Calculated properties

## (110) LiPd2Sn surface in Fm-3m, film thickness 4.4 Å
LDA results
work function: 4.32 eV

## CdZnCl4 in C2/m, sheet, 2 layers
PBE+D3 results
calculated smallest direct gap: 3.903 eV

## (001) B1 lead sulfide surface, film thickness 6.0 Å
r2SCAN results
ionization energy: 4.66 eV
lab value: PbS (Fm-3m): ionisation energy = 5 eV (photoemission threshold)

## Ga3Te2Se, Bi on the Se site (site 1 of 2) in a sheet, x_Bi = 16.7%
PBEsol results
height between the outermost atoms: 5.511 Å
mean distance from the doped site to its 3 nearest neighbours: 2.722 Å
change in area per atom: 0.073 %

## InGaC3N6 in R3c
PBE+D4 results
mean electron effective mass: 0.93 m_e

## ordered TiAl0.5Ga0.5O3 in R3
MACE-MPA-0 (machine-learned potential) results
bulk modulus: 180 GPa

## ordered In0.2Ga0.8P0.2As0.8 in Cm, Zn on the Ga site (site 2 of 4), x_Zn = 25%
PBE results
lattice constant a: 13.53 Å
lattice constant b: 4.051 Å
lattice constant c: 10.04 Å
mean distance from the doped site to its 4 nearest neighbours: 2.440 Å
change in volume per atom: -0.774 %

## Hf4Sn2SiGeO16 in P-4m2
r2SCAN results
remark: doubtful: the cell and its end members may not have kept one structure
energy of mixing from Hf2SnSiO8 and Hf2SnGeO8 in the I-4m2 structure: 1.012 meV/atom

## (100) MgSc2Ga2 surface in P4/mbm, film thickness 10.8 Å
MACE-MPA-0 (machine-learned potential) results
surface energy: 1.44 J/m2

## ordered InTe0.5Se0.5 in P63mc
MACE-MPA-0+D3(BJ) (machine-learned potential) results
lowest optical phonon at the zone centre (negative if imaginary): 13.63 cm⁻¹

## BiSi2TaO8 in I-4m2
MACE-MPA-0 (machine-learned potential) results
elastic constant C44: 56.84 GPa

## (111) iron surface in Fm-3m, film thickness 9.8 Å
PBE results
remark: doubtful: it includes the strain energy of another functional's geometry
surface energy: 2.76 J/m2
lab value: Fe (phase not stated): mean surface energy = 2.1 J/m² (generally measured just below melting point)

## (11-20) PdNi surface in R-3m, film thickness 8.1 Å
PBEsol results
net magnetic moment: 0.55 μB/atom

## Ta2VC3 in P-3m1
PBE results
formation energy: -0.57 eV/atom

## (10-10) zirconium nitride surface in P63/mmc, film thickness 5.5 Å
WC results
calculated band gap: 0.00 eV
lab value: bulk ZrN (Fm-3m): band gap = 0 eV (a metal, no gap)

## (111) CuNi3 surface in Pm-3m, film thickness 4.0 Å
PBE results
work function: 4.96 eV

## HfZrTi2O8 in P2, neutral Hf-on-Ti antisite (site 1 of 2), 24-atom cell, from the pure elements
optB88-vdW results
remark: doubtful: it includes the strain energy of another functional's geometry
formation energy: -0.85 eV

## BiCuSeO in P4/nmm, As on the Se site, 1 of 8 replaced
MACE-MPA-0 (machine-learned potential) results
substitution energy: 0.76 eV

## Ba5SrO6 in C2/m, K substituting for Ba (site 1 of 3), 1 in 10
PBEsol results
remark: doubtful: the moment doesn't fit the electron count, so bands are partly filled on this k-mesh
net spin moment of the cell: 0.684 μB
largest spin moment on one atom: 0.083 μB

## tetratantalum hafnium pentacarbide in C2/m, neutral C-site vacancy (next to 6 Ta), 30-atom simulation cell
r2SCAN+rVV10 results
density of states within about 0.4 eV of the Fermi level: 0.277 states/eV per atom

## HfZrAl in Ima2
MACE-MPA-0 (machine-learned potential) results
shear modulus (Hill average): 32.71 GPa
Young's modulus (Hill average): 89.02 GPa

## Mo3SSe5 in Cm
optB88-vdW results
remark: doubtful
mean electron effective mass: 0.57 m_e

## HfSeTe in P3m1
PBE+D3(BJ) results
density of states within about 0.2 eV of the Fermi level: 0.217 states/eV per atom
mean Fermi velocity: 4.194 10⁵ m/s

## ordered BaZr0.5Hf0.5O3 in P4/mmm, Cl on the O site (next to 1 Hf and 1 Zr), x_Cl = 16.7%
PBE results
remark: doubtful
net spin moment of the cell: 0.135 μB
largest spin moment on one atom: 0.038 μB